Computed values

When NbV3O8 (Cm) is calculated with r²SCAN+U, the volume is 12.2 Å³ per atom.
We ran r²SCAN on FeCoP (Pnma) and found that its volume is 10.8 Å³ per atom.
We ran r²SCAN on SrPdF₄ (I4/mcm) and found that its volume is 15.1 Å³ per atom.
We ran r²SCAN on CuFeSe₂ (P4̄2m) and found that its volume is 20.8 Å³ per atom. When CuFeSe2 (P-42c) is measured, the volume is 21.12 Å³/atom (diffraction).